Computed values

HfFe5 (space group F-43m), (001) in-plane biaxial strain of +2% by DFT-PBEsol => net magnetic moment 1.7 μB per atom
CaBiSeS (space group R3m) by DFT (LDA) => density of states within about 0.2 eV of the Fermi level 0.575 states/eV per atom, mean Fermi velocity 4.172 10⁵ m/s
PbGeSi3 (space group C2/m) by DFT-r2SCAN => mean distance from the Pb site to its 4 nearest neighbours 2.707 Å
As5P, two-dimensional (2D) nanosheet, +3% in-plane biaxial strain by DFT-HSE06 (remark: doubtful) => electron affinity 3.8 eV
SnSb (space group Pmna) by N12 => theoretical band gap 0.0 eV [measured: SnSb (alloy, R-3m): band gap 0 eV (metallic, no gap)]
SrAuSn2 (space group Cmcm), +2% [100] uniaxial strain by SevenNet-0 (machine-learned potential) => volume 29 Å³ per atom
SrAu2S2 (space group P-3m1) by DFT-PBEsol => volume 22 Å³ per atom
Sr2RhZn (space group P21/m) by TM (remark: doubtful: it includes the strain energy of another functional's geometry) => formation energy -0.2 eV per atom
IrCu2Al4 (space group Cmmm) by PET-OMAD-S (machine-learned potential) (remark: without LO-TO splitting) => highest zone-center phonon frequency 390 cm⁻¹
Y2FeO4 (space group I4/mmm) by PBEsol+SOC => density of states within about 0.2 eV of the Fermi level 0.281 states/eV per atom, largest spin moment on one atom 2.255 μB, largest orbital moment on one atom, in size 0.027 μB
Cd2TiO4 (space group P4_322) by DFT-PBEsol => formation energy -1.9 eV per atom
WNi7 (space group Fm-3m), uniaxially strained by +2.4% along [111], zero transverse strain by SevenNet-l3i5 (machine-learned potential) => energy relative to the unstrained cell 7.682 meV/atom, uniaxial stress, positive in tension 8.886 GPa